First-principles data

MACE-MPA-0 (machine-learned potential) predicts that orthorhombic EuAuZn2Ge in Fmm2 has a bulk modulus of 67 GPa. PET-OMat-S (machine-learned potential) gives rhombohedral Au2AgSn4 in R-3m a bulk modulus of 62 GPa. SOGGA predicts that monoclinic CsKI2O6 in Pm has a bulk modulus of 26 GPa. DFT-PBEsol gives tetragonal Sc5Pt4Zn in P4/mmm a bulk modulus of 132 GPa. DFT-PBEsol gives cubic Sr6AlInO2 in Fm-3m a bulk modulus of 43 GPa. PET-MAD-S 1.6 (machine-learned potential) predicts that monoclinic Sr6AsP2At3 in C2/m has a bulk modulus of 26 GPa. DFT (LDA) predicts that tetragonal GeS2 in I-42d (remark: doubtful: it relaxed to a cell whose proportions differ from the given one's by over 8%) has a bulk modulus of 30 GPa. In the lab, GeS2 (amorphous) shows a bulk modulus of 13.5 GPa. DFT-PBEsol gives tetragonal W3Cr2 in P4/mmm a bulk modulus of 304 GPa. MACE-MPA-0+D3(BJ) (machine-learned potential) gives cubic BaSrSi in F-43m a bulk modulus of 31 GPa. DFT-r2SCAN predicts that Fr4CuBr3 in Cmmm has a bulk modulus of 10 GPa. r²SCAN+D3(BJ) gives monoclinic HfS3 in P21/m a bulk modulus of 46 GPa. DFT-PBEsol gives trigonal Gd2Pd6In in P-3m1 a bulk modulus of 120 GPa. MACE-MPA-0 (machine-learned potential) predicts that monoclinic ZnGe2O5 in C2/c has a bulk modulus of 143 GPa. EAM (force field) predicts that Mo2Al in P-3m1 has a bulk modulus of 145 GPa. DFT-PBEsol gives HfTi3Mn2 in P4/mmm a bulk modulus of 151 GPa. PET-MAD-S 1.6+D3(BJ) (machine-learned potential) gives monoclinic Y6C3BrCl5 in Cm a bulk modulus of 35 GPa. PET-OMat-S (machine-learned potential) gives tetragonal Ta8VCrC8 in P4/m a bulk modulus of 248 GPa. PET-OMat-S (machine-learned potential) predicts that orthorhombic YMn2PN in Cmcm has a bulk modulus of 155 GPa. DFT-PBEsol predicts that tetragonal LaYAuZn in P4mm has a bulk modulus of 70 GPa. EAM (force field) predicts that Ta3Cu2 in I4/mmm has a bulk modulus of 127 GPa. MACE-MPA-0 (machine-learned potential) gives tetragonal Cd2OS in I-42d a bulk modulus of 71 GPa. PET-OMAD-S (machine-learned potential) predicts that tetragonal CdZnPbGeAs4 in I-4 has a bulk modulus of 55 GPa. PET-OMAD-S (machine-learned potential) predicts that rhombohedral Ba4Mg4Ag4AlGa3 in R3m has a bulk modulus of 33 GPa. DFT-PBEsol predicts that orthorhombic IrPdGe2 in Pmn21 has a bulk modulus of 176 GPa. DFT-PBEsol predicts that trigonal ScInW2O8 in P-3m1 has a bulk modulus of 37 GPa. PET-OMAD-S (machine-learned potential) gives hexagonal perovskite BaNiO3 a bulk modulus of 90 GPa. MACE-MPA-0 (machine-learned potential) gives orthorhombic ZnP2 in Pna21 a bulk modulus of 75 GPa. In the lab, ZnP2 (P43212) shows a bulk modulus of 62.91 GPa (listed as experimental). HISS predicts that monoclinic Na2YScSe4 in P2/m has a bulk modulus of 45 GPa. DFT-r2SCAN gives rhombohedral Ti3Cu3S8 in R-3m a bulk modulus of 96 GPa. MACE-MPA-0 (machine-learned potential) gives Mn2FeCoAl2 in P4mm a bulk modulus of 146 GPa. PET-OMAD-S (machine-learned potential) predicts that monoclinic TaNbP2 in C2 has a bulk modulus of 189 GPa. DFT-PBEsol gives monoclinic Sr2In2Al in C2/m a bulk modulus of 38 GPa.